Simulation summary

Q: What does MACE-MPA-0 (machine-learned potential) give for Pd (Fm-3m) (+3.6% uniaxial strain along [110])?
A: The volume is 15.7 Å³ per atom.
Measurements on unstrained Pd (Fm-3m) find a volume of 14.75 Å³/atom (diffraction).

Task: estimate the LDA result for NaCaIrH6 (#216).
Answer: formation energy -0.70 eV per atom